DFT results

Task: estimate the DFT (PBEsol) result for Mg4Zn3O7 (Cm) (uniaxial [001] strain of -1.5%).
Answer: conduction-band effective mass 0.28 m_0

Q: What does PBE0@PBE give for a 2D slab of WTe2?
A: The IP is 5.21 eV.

Q: What does DFT (PBE) give for a 2D slab of MoReSe4 (at the lattice parameters of MoReS4)?
A: The electron work function is 4.13 eV.

Task: estimate the PW91 result for AlBN2 (P-4m2).
Answer: average volume per atom 8.2 Å^3/atom

Task: estimate the DFT (PBEsol) result for a sheet of Hf4MoSe10.
Answer: electron work function 5.41 eV

Task: estimate the DFT (PBEsol) result for HfTeF2 (P4/mmm) (+2% biaxial strain parallel to (001), zero out-of-plane strain).
Answer: strain energy 12.08 meV/atom and average in-plane stress (tensile positive) 4.261 GPa

Task: estimate the PET-OMat-S (machine-learned potential) result for t-ZrO2 (uniaxial [001] strain of -3%) (remark: without LO-TO splitting).
Answer: ω_max(Γ) 649 cm⁻¹
Experimentally, unstrained ZrO2 (tetragonal, P42/nmc) has a highest zone-centre phonon of 648 cm⁻¹ (powder, Raman spectroscopy).

Q: What does MS2 give for MgZnO2 (P3m1) (P3m1 atomic arrangement with 33% mixed pairs)?
A: The calculated band-gap energy is 1.64 eV.
Experimentally, Mg0.5Zn0.5O (alloy) has a band gap of 4.5 eV (film, metastable solid solution).

Task: estimate the DFT (PBEsol) result for Pd2CoNi (P-6m2).
Answer: crystal density 10.76 g/cm³, mean nearest-neighbour (NN) spacing 2.583 Å, cell parameter a 2.655 Å and average nearest-neighbor distance at the 12-coordinate Pd site 2.623 Å

Task: estimate the MACE-MPA-0 (machine-learned potential) result for LuLaTa2O8 (P2).
Answer: formation enthalpy -3.43 eV per atom

Q: What does r2SCAN meta-GGA give for hieratite (K2SiF6)?
A: The formation enthalpy is -3.42 eV per atom.
Experimentally, K2SiF6 (Fm-3m) has a formation enthalpy of -2956 kJ/mol, or -3.4041 eV/atom (298 K).

Q: What does DFT (PBE) give for Zr4ZnGeC2 (P-6m2)?
A: The average volume per atom is 16.9 Å^3/atom.

Q: What does DFT-LDA give for BeMg (P-6m2) (at a pressure of 8 GPa) (remark: doubtful)?
A: The average Fermi velocity is 8.480 10⁵ m/s.

Task: estimate the BLYP+U result for infinite-layer CaCoO2 (P4/mmm) (+1.6% strain along the [100] axis, no transverse cell relaxation).
Answer: net magnetic moment μ 0.68 μ_B/atom

Task: estimate the SevenNet-l3i5 (machine-learned potential) result for K3As5O9 (P31m) (remark: without LO-TO splitting).
Answer: ω_max(Γ) 802 cm⁻¹

Q: What does PET-MAD-S 1.6+D3(BJ) (machine-learned potential) give for NaLuS2 (R-3m) (uniaxial [1-100] strain of +3%)?
A: The strain energy is 6.262 meV/atom and the uniaxial stress (+ tensile, − compressive) is 3.177 GPa.

Q: What does r²SCAN+D3(BJ)-ATM give for CaTiO3 (P4mm) (at the lattice parameters of SrTiO3)?
A: The minimum optical phonon frequency ω_min at the Γ point (imaginary modes negative) is 48.02 cm⁻¹, the ε∞ (isotropic average) is 5.171, the long-wavelength refractive index n∞ averaged over polarisation directions is 2.274 and the signed birefringence (nε − nω) is -0.067.
In the lab, unstrained CaTiO3 (Pnma) shows an electronic permittivity of 6 (300 K). In the lab, unstrained CaTiO3 (perovskite, Pnma) shows a size of the birefringence of 0.017 (at 589 nm). In the lab, unstrained CaTiO3 (perovskite, orthorhombic, Pnma) shows a refractive index of 2.4 (at 589 nm, mean index).

Q: What does DFT (PBEsol) give for Pb2BiAsO6 (P4/mmm)?
A: The average volume per atom is 14.2 Å^3/atom.

Task: estimate the DFT-LDA result for WMoS3Se (P3m1) (-1.6% (0001) biaxial strain).
Answer: average volume per atom 17.1 Å^3/atom

Q: What does HSE06@PBE give for CsBa2AsCl2 (P-6m2) (uniaxial [11-20] strain of +2.25%)?
A: The calculated minimum vertical band gap is 1.613 eV.

Task: estimate the DFT (PBE) result for MoPb2 (P6422) (uniaxial [1-100] strain of -0.75%).
Answer: strain energy 0.347 meV/atom and uniaxial stress (+ tensile, − compressive) -0.669 GPa

Task: estimate the DFT (PBEsol) result for Ba2MnMoO6 (Fm-3m) (+4.5% (001) biaxial strain).
Answer: average volume per atom 13.6 Å^3/atom
When unstrained Ba2MnMoO6 (Fm-3m) is measured, the volume is 13.69 Å³/atom (diffraction).

Q: What does DFT (PBEsol) give for La4Y2O9 (R3) (+1% biaxial strain parallel to (0001), zero out-of-plane strain)?
A: The conduction-band effective mass is 1.09 m_0.

Q: What does DFT (PBEsol) give for RhCuAl4 (Cmmm) (at 5 GPa)?
A: The DOS within ~0.2 eV of EF is 0.391 states/eV per atom.

Q: What does DFT (PBEsol) give for alpha-Mg3Bi2 (P-3m1) (remark: doubtful)?
A: The elastic constant C44 is 15.04 GPa, the VRH Poisson's ratio is 0.322, the polycrystalline longitudinal elastic wave velocity vl is 3.260 km/s, the polycrystalline transverse sound velocity is 1.672 km/s and the Debye temperature derived from elastic moduli is 183.3 K.
Experimentally, it has a longitudinal speed of sound of 3.12 km/s (polycrystal, resonant ultrasound spectroscopy), a transverse speed of sound of 1.52 km/s and a Debye temperature of 175 K (single crystal, calorimetric, T^3 term of low-temperature heat capacity).

Task: estimate the DFT (PBE) result for ilmenite-type MgTiO3 (+2% (0001) biaxial strain).
Answer: strain energy 9.599 meV/atom and average in-plane stress (tensile positive) 7.445 GPa

Task: estimate the Stillinger-Weber (force field) result for CdZn5S6 (P3m1) (+1.5% biaxial strain in the (0001) plane).
Answer: strain energy 3.641 meV/atom and average in-plane stress (tensile positive) 1.971 GPa

Q: What does DFT-LDA give for NbIr3 (Pm-3m)?
A: The DOS within ~0.2 eV of EF is 0.385 states/eV per atom and the average Fermi velocity is 6.287 10⁵ m/s.

Q: What does rVV10 give for SnPtSe4 (P-3m1)?
A: The average volume per atom is 24.2 Å^3/atom.

Q: What does DFT (PBEsol) give for Cs2CuF6 (Fm-3m)?
A: The DOS within ~0.2 eV of EF is 0.606 states/eV per atom, the spin polarization near the Fermi level is 99.89 % and the largest single-site spin moment (m_max) is 0.479 μB.

Q: What does TPSS give for LaAl2Ge2 (P-3m1)?
A: The average volume per atom is 22.5 Å^3/atom.
Measurements on it find a volume of 22.43 Å³/atom (diffraction).

Task: estimate the r2SCAN meta-GGA result for Au4GaPb (R3) (remark: doubtful: it includes the strain energy of another functional's geometry).
Answer: formation enthalpy 0.01 eV per atom